tetragonal AgRuNb2 (space group #123) | MACE-MPA-0 (machine-learned potential) | bulk elastic modulus: 146 GPa
rhombohedral Ti2Si (space group #166) | DFT (PBE) | bulk elastic modulus: 101 GPa
Nb | DFT (PBE) | bulk elastic modulus: 169 GPa; vs lab value: bulk modulus = 171 GPa (isothermal, diamond anvil cell XRD)
CsCl-type ZnAu | WC | bulk elastic modulus: 142 GPa; vs lab value: bulk modulus = 122 GPa (neutron scattering in a pressure cell)
orthorhombic InSc3N4 (space group #47) | r²SCAN+rVV10 | bulk elastic modulus: 210 GPa
CsCl-type TlCl | DFT (PBEsol) | bulk elastic modulus: 30 GPa; vs lab value: bulk modulus = 23.8 GPa
γ-Si3N4 | DFT (PBEsol) | bulk elastic modulus: 309 GPa; vs lab value: bulk modulus = 317 GPa (room-temperature compression curve)
monoclinic Hg2SSe (space group #9) | PET-OMat-S+D3(BJ) (machine-learned potential) | bulk elastic modulus: 50 GPa
fluorite ZrO2 | SevenNet-l3i5 (machine-learned potential) | bulk elastic modulus: 232 GPa; vs lab value: ZrO2 (cubic, Fm-3m): bulk modulus = 239 GPa (film, nanostructure, nanocrystalline, 5-10 nm grains, stabilizer-free, derived from indentation, nanoindentation)
rhombohedral BiNbLi2O6 (space group #146) | SevenNet-l3i5 (machine-learned potential) | bulk elastic modulus: 68 GPa
monoclinic Sn2SSe3 (space group #12) | SevenNet-0+D3(BJ) (machine-learned potential) | bulk elastic modulus: 37 GPa
orthorhombic PdPt5Ge2Si (space group #38) | PET-OMat-S (machine-learned potential) | bulk elastic modulus: 178 GPa
cubic Pd3Fe (space group #221), on the lattice of FeCo3 | DFT (PBE) | bulk elastic modulus: 584 GPa; vs lab value: Pd3Fe (atomically ordered cubic (Cu3Au type), Pm-3m): bulk modulus = 188 GPa (single crystal, high-pressure single-crystal neutron diffraction)
AlSb | DFT-LDA | bulk elastic modulus: 57 GPa; vs lab value: bulk modulus = 58 GPa (zincblende)
monoclinic Mg6O5S (space group #10) | MACE-MPA-0 (machine-learned potential) | bulk elastic modulus: 121 GPa
LiLu2ZnIn2 (space group P-6m2) | PET-OMat-S (machine-learned potential) | bulk elastic modulus: 54 GPa